Computed values

PBE0 gives BaMgTe<sub>2</sub>O<sub>6</sub> [Pnma] a net magnetization of 0.00 μB/atom.
DFT-r2SCAN gives L21 MnRh<sub>2</sub>Ge a net magnetization of 1.25 μB/atom. As measured, MnRh2Ge (Fm-3m) has a saturation moment per atom of 1.155 μB (saturation magnetisation).
DFT-r2SCAN gives Al<sub>4</sub>Cu [P4/nmm] a net magnetization of 0.00 μB/atom.
DFT-r2SCAN predicts that HfLa<sub>2</sub>O<sub>2</sub>N<sub>2</sub> [Pbam] has a net magnetization of 0.00 μB/atom.
r²SCAN+rVV10 gives Sn<sub>2</sub>CsCl<sub>6</sub> [Fm-3m] a net magnetization of 0.00 μB/atom.
DFT-r2SCAN predicts that Cr<sub>2</sub>PN<sub>3</sub> [Cmc2<sub>1</sub>] has a net magnetization of 0.00 μB/atom.
DFT-r2SCAN predicts that Mg3B5C [R32] has a net magnetization of 0.00 μB/atom.
DFT-r2SCAN predicts that Al<sub>3</sub>TlTe<sub>5</sub> [P2<sub>1</sub>] has a net magnetization of 0.00 μB/atom.
DFT-r2SCAN gives CsRbHfO3 [C2/c] a net magnetization of 0.00 μB/atom.
DFT-HSE06 gives Al<sub>3</sub>MnSb<sub>3</sub>Se [Pmm2] a net magnetization of 0.00 μB/atom.
DFT-r2SCAN predicts that Gd<sub>2</sub>C (digadolinium carbide) [P-3m1] has a net magnetization of 5.32 μB/atom. In experiments on Gd2C (anti-CdCl2-type layered rhombohedral, R-3m), the saturation moment per atom is 5.2 μB (single crystal, 2 K, vibrating sample magnetometry).
DFT-r2SCAN gives Nb<sub>15</sub>Si<sub>4</sub>N<sub>21</sub> [P3m1] a net magnetization of 0.02 μB/atom.